Task: estimate the PET-OMat-S (machine-learned potential) result for trigonal CGe2PbSi2 (P3m1, no. 156).
Answer: volume 19.1 Å³/atom

As measured, In (I4/mmm) has a volume of 26.14 Å³/atom (diffraction).
Task: estimate the PET-OMAD-S (machine-learned potential) result for tetragonal indium metal (In) (I4/mmm, no. 139) (remark: doubtful).
Answer: volume 25.6 Å³/atom

Task: estimate the PW91 result for trigonal GaIn2 (P-3m1, no. 164).
Answer: volume 24.7 Å³/atom

Q: What does GGA-PBE give for orthorhombic In8SSeTe6 (Cmm2, no. 35) (+3% [001] uniaxial strain)?
A: The volume is 33.2 Å³/atom.

Q: What does GGA-PBE give for HfTlAlAs2 (P-4m2)?
A: The volume is 28.0 Å³/atom.

Measurements on unstrained PtSe2 (P-3m1) find a volume of 20.18 Å³/atom (diffraction).
Task: estimate the rev-vdW-DF2 result for CdI2-type platinum(IV) selenide (+2% [0001] uniaxial strain).
Answer: volume 21.4 Å³/atom

Q: What does GGA-PBEsol give for monoclinic Cd3MgO8Zn4 (Pm, no. 6) (+2.25% [001] uniaxial strain)?
A: The volume is 13.5 Å³/atom.

As measured, CaMg2Sb2 (P-3m1) has a volume of 28.51 Å³/atom (diffraction).
Task: estimate the RPBE result for trigonal CaMg2Sb2 (P-3m1, no. 164).
Answer: volume 30.1 Å³/atom

Task: estimate the PET-MAD-S 1.6 (machine-learned potential) result for monoclinic Al2B3N5 (C2, no. 5).
Answer: volume 7.5 Å³/atom

Experimentally, MoP (P-6m2) at ambient pressure has a volume of 14.35 Å³/atom (diffraction).
Q: What does rSCAN give for MoP (P-6m2) (at 2.5 GPa)?
A: The volume is 14.2 Å³/atom.

Q: What does PET-OMat-S (machine-learned potential) give for orthorhombic Fe2MnNi5Pd4 (Pmmm, no. 47)?
A: The volume is 12.8 Å³/atom.

Q: What does rigid-ion Morse (force field) give for tetragonal BaO6SrZr2 (P4/mmm, no. 123) (at p = 1.5 GPa)?
A: The volume is 14.5 Å³/atom.

Task: estimate the GGA-PBE result for monoclinic B2CoPd (P21/m, no. 11).
Answer: volume 9.3 Å³/atom

Q: What does GGA-PBEsol give for HfSiC2 (P3m1)?
A: The volume is 12.9 Å³/atom.

Task: estimate the PET-OMAD-S (machine-learned potential) result for Ru2IrAg (Pmm2).
Answer: volume 14.2 Å³/atom

Q: What does PET-OMat-S (machine-learned potential) give for trigonal Hf2N4NbZr (P3m1, no. 156) (at p = 5 GPa)?
A: The volume is 11.8 Å³/atom.

Task: estimate the PET-MAD-S 1.6 (machine-learned potential) result for VMoCo2Si2 (Pmn21) (-0.75% biaxial strain in the (001) plane).
Answer: volume 11.9 Å³/atom

Q: What does GGA-PBE give for η-CCo3W3?
A: The volume is 12.1 Å³/atom.

Q: What does PET-MAD-S 1.6 (machine-learned potential) give for monoclinic As2Ga3InN2 (Pm, no. 6) (+1.5% isotropic strain within the (001) plane)?
A: The volume is 17.8 Å³/atom.

In the lab, LuTaO4 (P2/c) at ambient pressure shows a volume of 11.92 Å³/atom (diffraction).
Q: What does GGA-PBEsol give for tetragonal lutetium orthotantalate (LuTaO4) (P-4m2, no. 115) (at p = 6 GPa)?
A: The volume is 10.5 Å³/atom.

Q: What does GGA-PBEsol give for NbAg (P4/mmm)?
A: The volume is 16.8 Å³/atom.

When Zn2Zr (Fd-3m) is measured, the volume is 16.86 Å³/atom (diffraction).
Q: What does MACE-MPA-0 (machine-learned potential) give for C15 Zn2Zr?
A: The volume is 16.7 Å³/atom.

In the lab, Si2N2O (Cmc21) shows a volume of 11.70 Å³/atom (diffraction).
Task: estimate the MACE-MPA-0 (machine-learned potential) result for sinoite (disilicon dinitride oxide).
Answer: volume 12.2 Å³/atom

Task: estimate the PBE+D3(BJ) result for trigonal S2SeSn2Te (P3m1, no. 156) (-1% [0001] uniaxial strain).
Answer: volume 25.0 Å³/atom